Computed values

With PBEsol, we obtain for AlB2-type TaB2 [P6/mmm] (remark: without LO-TO splitting) a highest zone-center phonon frequency of 823 cm-1.
Calculations on TiMoGe2 [#99] with PBEsol (remark: without LO-TO splitting) yield a highest zone-center phonon frequency of 343 cm-1.
With PBEsol, we obtain for PdAg2Sn [#225] (remark: without LO-TO splitting) a highest zone-center phonon frequency of 157 cm-1.
With PBEsol, we obtain for zircon-type LuVO4 (remark: without LO-TO splitting) a highest zone-center phonon frequency of 905 cm-1. Experiment gives it a highest zone-centre phonon of 899 cm⁻¹ (Raman).